| formula | space group | system | experiment | functional | remark | result |
|---|---|---|---|---|---|---|
| orthorhombic CuGeO$_{3}$ | Pmma | cell and atomic positions from r²SCAN+U+rVV10 | - | r²SCAN+U+rVV10 with independent particles and r²SCAN+U+rVV10's gap, at 589 nm | - | refractive index 2.07; birefringence 0.210 |
| Fe3Si | Fm-3m | - | - | vdW-DF2 | - | bulk modulus 187 GPa |
| KF | Fm-3m | - | longitudinal speed of sound = 4.618 km/s (rock salt, 295 K, Hill average of single-crystal constants, ultrasonic pulse), transverse speed of sound = 2.548 km/s (NaCl structure, polycrystal, derived from elastic constants and density, VRH average), Debye temperature = 336 K (cubic) | RPBE | - | longitudinal speed of sound 4.33 km/s; transverse speed of sound 2.52 km/s; Debye temperature 298 K |
| hP12-WB2 | P63/mmc | - | volume = 8.91 Å³/atom (diffraction) | optB88-vdW | - | volume 9.3 Å³/atom |
| LuAg2 | I4/mmm | - | - | RPBE | - | volume 21.5 Å³/atom |
| rocksalt YSb | Fm-3m | - | bulk modulus = 66 GPa (NaCl type) | r²SCAN+D3 | - | bulk modulus 66 GPa |
| GdN | Fm-3m | using the r²SCAN-relaxed structure | GdN (Fm-3m): band gap = 0.95 eV (film, 95 nm, optical absorption) | mBJ | - | theoretical band gap 0.60 eV |
| NaCl-type SrSe | - | - | volume = 30.23 Å³/atom (diffraction) | r²SCAN+rVV10 | - | volume 30.4 Å³/atom |
| Ni2TiIn | Fm-3m | - | - | HSE06+D3 | - | spin moment of Ni 0.19 μB; spin moment of Ti 0.23 μB |
| titanite-type CaSi$_{2}$O$_{5}$ | - | - | CaSi2O5 (P-1): formation enthalpy = -2483 kJ/mol (by high-temperature oxide melt calorimetry) | PBE0 | - | energy of formation -2.98 eV/atom |
| orthorhombic PtGe | - | - | a = 5.75, b = 3.72, c = 6.11 Å (powder, X-ray diffraction, on the paper's own axes) | r²SCANh | - | lattice constant a 5.790 Å; lattice constant b 3.668 Å; lattice constant c 6.126 Å |
| antifluorite Na$_{2}$S | Fm-3m | using the r²SCAN-relaxed structure | volume = 23.39 Å³/atom (diffraction) | AFQMC | in a supercell of 12 atoms, carried to the infinite crystal by the RPA | volume 23.2 Å³/atom |
| A15 Nb3Pb | Pm-3n | - | formation enthalpy = -41.6 kJ/mol (high-temperature direct synthesis calorimetry) | r2SCAN meta-GGA | - | energy of formation 0.04 eV/atom |
| Tl3TaS4 | I-43m | on the r2SCAN+rVV10 structure | band gap = 2.6 eV | B3LYP | - | theoretical least direct gap 3.72 eV |
| β-Ga2O3 | C2/m | - | volume = 10.44 Å³/atom (273 K, diffraction) | vdW-DF2 | - | volume 11.5 Å³/atom |
| pyrochlore Zr$_{2}$Nd$_{2}$O$_{7}$ | - | - | volume = 13.86 Å³/atom (diffraction) | revPBE+D3 | - | volume 13.9 Å³/atom |
| Na2ZnGe2S6 | Cc | on the r2SCAN structure | band gap = 3.25 eV | QSGW | - | theoretical band gap 4.81 eV |
| gray tin (Sn) | - | - | Sn (diamond cubic (alpha-Sn), Fd-3m): highest zone-centre phonon = 198 cm⁻¹ (film, 300 K, Raman spectroscopy) | r²SCAN0 | without LO-TO splitting | top optical phonon 204 cm-1 |
| RbAg2SbS4 | P3221 | - | volume = 26.49 Å³/atom (diffraction) | revPBE+D3 | - | volume 25.8 Å³/atom |
| YbTe | Fm-3m | - | zone-centre LO phonon = 145 cm⁻¹ (IR) | r²SCAN+D4 | the same as its TO mode, since it is a metal in this method | LO phonon at Γ 120 cm⁻¹ |
| α-MnAs | P6$_{3}$/mmc | - | saturation moment per atom = 1.7 μB (NiAs type, 0 K) | AM05 | in its own antiferromagnetic order | net moment 0.00 μB/atom |
| CsCl-type AgMg | - | - | formation enthalpy = -36.9 kJ/mol (at 273 K, by solution calorimetry) | B3LYP | - | energy of formation -0.28 eV/atom |
| Os$_{2}$Sc | P6$_{3}$/mmc | - | - | optB88-vdW | - | volume 16.7 Å³/atom |
| rhombohedral S | - | - | S (Fddd): band gap = 2.6 eV (300 K) | PBE+D3 | - | theoretical band gap 1.82 eV |